At the r²SCAN level, SiSb4Te7 in P-3m1 (remark: doubtful: it includes the strain energy of another functional's geometry) shows a formation energy of -0.06 eV atom⁻¹.
According to GGA-PBEsol, CaCrO4 in Imma has a CBM effective mass of 2.44 m0.
According to PET-OMat-S (machine-learned potential), Lu3Ru2Zn4 in C2/m (remark: without LO-TO splitting) has a highest phonon wavenumber at q = 0 (without LO–TO splitting) of 195 1/cm.
According to r²SCAN, Ba2Si3O8 in P2_1 (+0.75% isotropic strain within the (001) plane) has a low-frequency dielectric constant of 8.6. As measured, unstrained Ba2Si3O8 (P21/c) has a static permittivity of 8.2 (polycrystal, 98.6% dense, Hakki-Coleman resonator).
According to MS1, B2 MnPd in Pm-3m (-3% biaxial strain in the (111) plane) (remark: not the ground state) has a net magnetization of 2.29 Bohr magnetons per atom.
According to HSE, Sn4GeSiC2 in Pm (under an applied pressure of 2 GPa) has a calculated band gap of 0.00 eV.
At the r²SCAN level, MnCo4Te6 in R-3 (remark: not the ground state) shows a net magnetization of 0.67 Bohr magnetons per atom.
At the HISS level, NbV3Mo2Si2 in Pmm2 (uniaxial [010] strain of +0.5%) shows an average volume per atom of 13.8 Å3/atom.
According to PBEsol+DMFT, V4S5Se2Te in P3m1 has a largest long-lived d-shell local moment in the paramagnetic state of 0.623 μB, a largest instantaneous d-electron local moment of 1.900 μB and a quasiparticle mass enhancement factor m*/mb of 1.564.
According to r²SCAN+D3(BJ), NbW3S3Se5 in P3m1 has a formation energy of -0.82 eV atom⁻¹.
According to optPBE-vdW, Y3PdIn5 in P-62m (remark: doubtful: it includes the strain energy of another functional's geometry) has a formation energy of -0.58 eV atom⁻¹.
According to SevenNet-l3i5 (machine-learned potential), Y3Mn2In3 in P-62m (remark: doubtful: it relaxed to a cell whose proportions differ from the given one's by over 8%) has a formation energy of -0.22 eV atom⁻¹.
At the PET-OMAD-S (machine-learned potential) level, NaScAs2O7 in C2 (-1% isotropic strain within the (001) plane) shows an energy relative to the unstrained structure of 0.936 meV/atom and an average in-plane stress (tensile positive) of -1.155 GPa.
At the r²SCAN level, PbBiSbB2O7 in R3 shows a mh* (harmonic average over directions) of 0.681 m0.
At the GFN1-xTB (tight binding) level, W2Pt2S6TeSe in Cm shows an average volume per atom of 18.9 Å3/atom.
At the OFR2 level, NbZrW2C4 in P2/m (remark: doubtful: it includes the strain energy of another functional's geometry) shows a formation energy of -0.40 eV atom⁻¹.